Calculated properties

In₄Te₃ (space group R3̄m) / PBE+D3(BJ) / formation energy per atom -0.25 eV atom⁻¹; vs experiment: In4Te3 (Pnnm): formation enthalpy -235.5 kJ/mol (powder, 298.15 K, bomb calorimetry of the reaction with Te to InTe)
HfMoN₂ (space group P6̄m2), +1.5% biaxial strain in (112̄0), no Poisson relaxation / PBEsol / DOS within ~0.2 eV of EF 0.625 states/eV per atom / E_strain 9.754 meV per atom / average in-plane stress (σxx + σyy)/2 (tensile > 0) 10.06 GPa
Hf₃NbO₈ (space group P2/m) / r2SCAN / ρ_calc 8.519 g/cm^3 / average nearest-neighbor distance 2.055 Å / lattice constant a 4.833 Å / cell parameter along the b axis 3.165 Å / c 9.638 Å / cell angle beta (conventional cell) 90.52 deg
YZnIn (space group Imma) / PBE / average volume per atom 22.4 Å³/atom